When a (010)-oriented GeSiO4 surface (space group Cmmm) (12.2 Å thick) is calculated with r²SCAN+D3(BJ), the electron affinity is 4.9 eV.

When the (100) surface of Ag2Se (space group P212121) (9.0 Å film) is calculated with LDA, the electron affinity is 4.6 eV.

When a two-dimensional structure of Bi2Te2Se (space group R-3m) (2-layer stack) is calculated with SCAN, the electron affinity is 4.6 eV.

We ran PBEsol on a (11-20)-oriented SnZnSeTe surface (space group R3m) (4.1 Å thick) and found that its electron affinity is 3.5 eV.

We ran r²SCAN on a (11-20)-oriented GaAlNP surface (space group P3m1) (6.9 Å thick) and found that its electron affinity is 3.5 eV.

We ran LDA on a two-dimensional structure of Mo2SSe3 (space group Pmn21) (2-layer stack) (remark: doubtful) and found that its electron affinity is 4.7 eV.

We ran PBE0@PBE on the (10-10) surface of Cs2ClI (space group R-3m) (10.1 Å film) and found that its electron affinity is 1.2 eV.

We ran PBE on a (100)-oriented Sr2ZrTiO6 surface (space group I4/m) (5.7 Å thick) and found that its electron affinity is 1.9 eV.

We ran HSE06@PBE on a (110)-oriented Cs2RbI3 surface (space group I4/mmm) (7.5 Å thick) and found that its electron affinity is 1.3 eV.

When the (100) surface of MgZn2O3 (space group Cmc21) (4.9 Å film) is calculated with WC, the electron affinity is 3.9 eV.

When the (11-20) surface of Pb2SeTe (space group R-3m) (9.0 Å film) is calculated with HSEsol, the electron affinity is 3.7 eV.

We ran PBEsol on the (010) surface of SiSn (space group Cm) (4.2 Å film, hydrogen-capped) and found that its electron affinity is 3.2 eV.

We ran HSE03 on a two-dimensional structure of NiBr2 (space group R-3m) (layer count 1) (remark: doubtful: the run may have ended in a false, metastable or unconverged electronic or spin state) and found that its electron affinity is 4.1 eV.

When a two-dimensional structure of beta-InSe (3-layer stack) is calculated with PBE+D3(BJ), the electron affinity is 4.7 eV. Experimentally, InSe (layered, R3m) has an electron affinity of 4.45 eV (few layers).

When a (11-20)-oriented AsP surface (space group R3m) (5.4 Å thick) is calculated with LDA, the electron affinity is 4.9 eV.

When the (111) surface of vacancy-ordered double perovskite Rb2SnBr6 (space group Fm-3m) (6.1 Å film) is calculated with PBEsol, the electron affinity is 4.7 eV.

When a (11-20)-oriented In3NAs2 surface (space group P3m1) (8.0 Å thick) is calculated with LDA, the electron affinity is 4.7 eV.

We ran PBE+D3(BJ) on a sheet of β-PbO (space group Pbcm) (3 layers) and found that its electron affinity is 2.5 eV.

We ran PBEsol on a (100)-oriented In2GaSb3 surface (space group Imm2) (4.5 Å thick) and found that its electron affinity is 3.8 eV.

When the (0001) surface of lonsdaleite (C) (space group P63/mmc) (14.6 Å film, hydrogen-capped) is calculated with LAK, the electron affinity is 0.5 eV.

When a two-dimensional structure of ZrNCl is calculated with PBEsol, the electron affinity is 4.7 eV.

When a (11-20)-oriented Ga2AlSb3 surface (space group P3m1) (8.8 Å thick) is calculated with SCAN, the electron affinity is 4.0 eV.

We ran HSE06@PBE on a (10-10)-oriented LiCaP surface (space group P-62m) (18.0 Å thick) and found that its electron affinity is 1.7 eV.

We ran PBEsol on a (100)-oriented t-HfO2 surface (7.1 Å thick) and found that its electron affinity is 2.2 eV. Experimentally, HfO2 (phase not stated) has an electron affinity of 2.7 eV.

When a (100)-oriented Ga2S2Te surface (space group I41md) (14.5 Å thick) is calculated with r²SCAN+rVV10, the electron affinity is 3.6 eV.

We ran PBEsol on a (100)-oriented surface of low cristobalite (SiO2) (12.6 Å thick) and found that its electron affinity is 4.4 eV. As measured, SiO2 (amorphous) has an electron affinity of 0.9 eV (298 K).

We ran PBE+D3(BJ) on a (110)-oriented zinc-blende CdO surface (7.3 Å thick) and found that its electron affinity is 5.0 eV.

When a (110)-oriented PbCl2 surface (space group Fm-3m) (7.3 Å thick) is calculated with HSE06, the electron affinity is 3.0 eV.

When a two-dimensional structure of InGaSe2 (space group Pm) (layer count 1) is calculated with LDA, the electron affinity is 4.4 eV.

We ran r²SCAN on a (11-20)-oriented wurtzite MgO surface (space group P63mc) (6.6 Å thick) and found that its electron affinity is 2.2 eV. In experiments on MgO (Fm-3m), the electron affinity is 1 eV.

We ran PBEsol on a (010)-oriented SrCaSi surface (space group Pnma) (7.3 Å thick) and found that its electron affinity is 2.9 eV.

When the (100) surface of Mg5CdO6 (space group C2/m) (4.6 Å film) is calculated with PBE, the electron affinity is 3.8 eV.